formula  symmetry  case  functional  remark  result  observed
CdNaPSe₄  I4̄, no. 82  in the NaCdPS₄ lattice  HSE06  -  calculated smallest direct gap 3.023 eV  -
Cd₃S₂Se  Immm, no. 71  pressurized to 1 GPa  r²SCAN  -  calculated smallest direct gap 0.319 eV  -
ScCsGeBr₆  P312, no. 149  -  HSE06  -  calculated smallest direct gap 3.893 eV  -
InSc₂YN₄  Pmmm, no. 47  +2.25% equibiaxial strain in (010), other strain components zero  HSE06  -  calculated smallest direct gap 1.775 eV  -
Ga₃PAsSb  Cm, no. 8  -  HSE06  -  calculated smallest direct gap 1.181 eV  -
TiSnS₂Se₂  P3m1, no. 156  pressurized to 4 GPa  HSE06  -  calculated smallest direct gap 0.784 eV  -
MgZnO2  Cmmm  -0.5% biaxial strain in the (001) plane  PBEsol  -  calculated smallest direct gap 1.977 eV  MgZnO2 (alloy, P63mc): band gap 4.5 eV (film)
TiPbSc₂O₆  R3, no. 146  -  r2SCAN+rVV10  -  calculated smallest direct gap 2.972 eV  -
Cd₆Te₅Se  Cm, no. 8  -  HSE06  -  calculated smallest direct gap 1.355 eV  -
ScGaF6  Fm-3m  on the lattice of ScAlF6  HSE06  -  calculated smallest direct gap 9.697 eV  -
CsZn4P3  P4/mmm  -  r²SCAN  -  calculated smallest direct gap 0.379 eV  -
AlN  F4̄3m, no. 216  +1.5% (001) biaxial strain  HSE06  -  calculated smallest direct gap 5.348 eV  AlN (F-43m): smallest direct gap 5.93 eV (film, spectroscopic ellipsometry)
In₂Sr₂O₅  I4̄2m, no. 121  -  GW (G₀W₀@r2SCAN)  -  calculated smallest direct gap 3.191 eV  -
MgSO4  I-4  -1% uniaxial strain along [001]  mBJ  -  calculated smallest direct gap 10.30 eV  -
Cu₂BeI₄  I4̄2m, no. 121  -  r2SCANh  -  calculated smallest direct gap 3.557 eV  -
Ga₂CdZn₃P₂N₈  P1, no. 1  -  HISS  -  calculated smallest direct gap 4.120 eV; hole mass (harmonic mean over directions) 1.100 m_e  -
Y₂CBr₂  R3̄m, no. 166  -  HSE06+D3(BJ)  -  calculated smallest direct gap 1.644 eV  -
SiO2  C2221  +1.5% uniaxial strain along [001]  HSE06  -  calculated smallest direct gap 7.490 eV  unstrained SiO2 (P42/mnm): optical gap 8.75 eV (single crystal, 290 K, optical absorption threshold)
AgBaP  P6₃/mmc, no. 194  -  TPSS  -  calculated smallest direct gap 0.392 eV  -
BAsO₄  F4̄3m, no. 216  -  MS0  -  calculated smallest direct gap 4.231 eV  -
CdAuCsTe₂  Cmme, no. 67  -  PBEsol  -  calculated smallest direct gap 1.850 eV  -
Be₂Cd₂S₃Se  Amm2, no. 38  pressurized to 7.5 GPa  optB86b-vdW  -  calculated smallest direct gap 1.621 eV  -
ZnGa2GeO6  P-3m1  -  HSE06+D3(BJ)  -  calculated smallest direct gap 1.270 eV; hole mass (harmonic mean over directions) 1.458 m_e  -
CdAl2Te2Se2  C2  -  HSE06  -  calculated smallest direct gap 2.440 eV  -
RbHS  P2₁/m, no. 11  -  HISS+SOC  -  calculated smallest direct gap 4.732 eV  -
AuCs₃I₂  I4/mmm, no. 139  -  HSE06  -  calculated smallest direct gap 3.415 eV  -
chalcopyrite GaAgS₂  -  -  TPSSh  -  calculated smallest direct gap 1.949 eV  band gap 2.7 eV
Sc₄SnS₇  P3̄m1, no. 164  -  HSE06  -  calculated smallest direct gap 2.299 eV  -
Ga₅As₄Sb  I4̄m2, no. 119  -  PBEsol  doubtful: the gap is so narrow that the bands may be crossed or inverted  calculated smallest direct gap 0.110 eV  -
Na3HF2  Immm  +0.8% uniaxial strain along [001]  GW (G₀W₀@r2SCAN)  -  calculated smallest direct gap 9.271 eV  -
AlGa₄In₂P₇  Imm2, no. 44  +2% strain along the [100] axis, no transverse cell relaxation  HISS  -  calculated smallest direct gap 2.178 eV  -
MgCaBaTe₃  Cmcm, no. 63  -  r2SCAN+D3(BJ)-ATM  -  calculated smallest direct gap 2.028 eV  -